Computed values

| crystal | space group | system | functional | remark | result | lab value |
|---|---|---|---|---|---|---|
| Mg4SeTe3 | P-4m2 | +1.5% biaxial strain in the (100) plane, other dimensions held | GGA-PBEsol | - | lowest zone-centre optic mode frequency (negative when imaginary) 44.13 cm-1 | - |
| HfTe4W | P-6m2 | using the WReTe4 cell parameters | LDA+SOC | - | average DOS within approximately ±0.2 eV of the Fermi level 0.404 states/eV per atom | - |
| tetragonal lead titanium oxide | P4mm | at 4 GPa | WC | - | calculated band gap 1.7 eV | - |
| ordered Hf0.5Ti0.5N | R3m | - | WC | - | calculated band gap 0.0 eV | - |
| In3N8Sc4Y | Pm | +1.6% biaxial strain parallel to (001), zero out-of-plane strain | r²SCAN | - | avg. NN distance r_NN 2.300 Å; shortest In nearest-neighbour distance 2.293 Å; d_max from In to its first coordination shell 2.405 Å | - |
| LaNaOS | P4/nmm | - | GGA-PBEsol | without LO-TO splitting | maximum zone-center phonon frequency (no LO-TO splitting) 478 cm-1 | - |
| NbMo3S8 | Pmm2 | +3% shear strain between [100] and [001] | LDA | - | average DOS within approximately ±0.4 eV of the Fermi level 0.242 states/eV per atom; elastic strain energy 4.087 meV per atom; shear stress 2.522 GPa | - |
| Pt8GeSi7 | Pm | - | GGA-PBEsol | - | enthalpy of formation -0.7 eV atom⁻¹ | - |
| ClCu3S3Te | R3m | biaxial ε_∥ = +3%, (0001) plane | GGA-PBEsol | without LO-TO splitting | maximum zone-center phonon frequency (no LO-TO splitting) 326 cm-1 | unstrained ClCu3S3Te (R3m): highest zone-centre phonon 359 cm⁻¹ (powder, Raman) |
| O6Pb2SnTi | P4mm | - | MACE-MPA-0+D3(BJ) (machine-learned potential) | without LO-TO splitting | maximum zone-center phonon frequency (no LO-TO splitting) 714 cm-1 | - |
| AlIn4N6Sc | P3m1 | at 20 GPa | GGA-PBEsol | - | atomic volume 13 Å³/atom | - |
| ordered TaW0.5Mo1.5C3 | Cm | uniaxially strained by +4.5% along [001] | GGA-PBE | - | atomic volume 11 Å³/atom | - |
| rock-salt silver(I) iodide | - | - | PBEsol+D3(BJ) | - | atomic volume 26 Å³/atom | AgI (P6mm): volume 34.45 Å³/atom (diffraction) |
| As4GeRb2Zn3 | C222 | biaxial ε_∥ = -2%, (001) plane | PET-MAD-S 1.6 (machine-learned potential) | - | elastic strain energy 3.649 meV per atom; mean in-plane stress σ_∥ (positive = tensile) -1.203 GPa | - |
| tungsten triselenide (WSe3) | P6/mmm | - | PBE+D3(BJ) | - | enthalpy of formation 0.3 eV atom⁻¹ | - |
| ordered RuGe0.5Si0.5 | P21/m | - | GGA-PBE | - | atomic volume 14 Å³/atom | - |
| CsMnF3 | Pm-3m | on the lattice of CsTiF3 | r²SCAN | - | largest atomic spin magnetic moment 4.635 μ_B | unstrained CsMnF3 (Pm-3m): ordered moment 4.77 μB (for Mn, 10 K, neutron powder diffraction) |
| AlCoCuIn | P4mm | - | LDA | - | net magnetic moment μ 0.1 μB per atom | - |
| HIV | P63/mmc | - | MACE-MPA-0 (machine-learned potential) | without LO-TO splitting | maximum zone-center phonon frequency (no LO-TO splitting) 1986 cm-1 | - |
| Mg4SSe2Te | P3m1 | - | GGA-PBEsol | - | bulk modulus B 45 GPa | - |
| O6SnSr2Ti | P4/mmm | - | GGA-PBEsol | - | enthalpy of formation -2.8 eV atom⁻¹ | - |
| ordered In0.25Ga0.25Al0.5Sb | P1 | Cm configuration, 54% heteroatomic pairs | GGA-PBE | - | relative energy taking the Cm atomic ordering with 46% unlike-species pairs as zero 0.709 meV per atom | - |
| O9Pb3Ti2Zr | Pmm2 | biaxial ε_∥ = +1.6%, (001) plane | GGA-PBE | - | atomic volume 14 Å³/atom | - |
| ordered W0.5Mo0.5As0.5P0.5 | Pmm2 | uniaxial [010] strain of +4.5%, laterally clamped | GGA-PBE | - | avg. NN distance r_NN 2.542 Å; shortest W nearest-neighbour distance 2.493 Å; d_max from W to its first coordination shell 2.640 Å | - |
| ordered Ga0.5Al0.5P0.5Sb0.5 | R3m | - | rev-vdW-DF2 | - | atomic volume 25 Å³/atom | - |
| YNbO4 | P2/c | +2% biaxial strain in the (010) plane, other dimensions held | GGA-PBEsol | without LO-TO splitting | maximum zone-center phonon frequency (no LO-TO splitting) 770 cm-1 | unstrained YNbO4 (M fergusonite (monoclinic), C2/c): highest zone-centre phonon 832 cm⁻¹ (Raman-active modes only, Raman spectroscopy) |
| ordered Cd0.25Zn0.75O | Cm | at 12 GPa | r²SCAN | - | conduction-band effective mass 0.15 m₀ | - |
| ordered Zn2Ge0.5Si0.5O4 | I-4 | - | LDA | - | enthalpy of formation -2.1 eV atom⁻¹ | - |
| CHf2N2Zr | C2 | biaxial ε_∥ = -2.4%, (001) plane | GGA-PBE | - | average DOS within approximately ±0.4 eV of the Fermi level 0.256 states/eV per atom; mean in-plane stress σ_∥ (positive = tensile) -12.99 GPa | - |
| CCl2P2Sr2 | C2/m | -3% biaxial strain parallel to (001), zero out-of-plane strain | GLLB-SC | doubtful | conduction-band effective mass 2.77 m₀ | - |
| N3Sc2Y | Immm | - | GGA-PBE | - | crystallographic density D_x 4.847 g cm⁻³; avg. NN distance r_NN 2.276 Å; lattice constant a 3.280 Å; unit-cell parameter b 4.675 Å; c-axis lattice parameter 9.867 Å; average of the 6 shortest interatomic distances from the Y site 2.371 Å | - |
| ordered Sn0.375Ge0.0625Si0.5625 | R3m | - | RPBE | - | atomic volume 27 Å³/atom | - |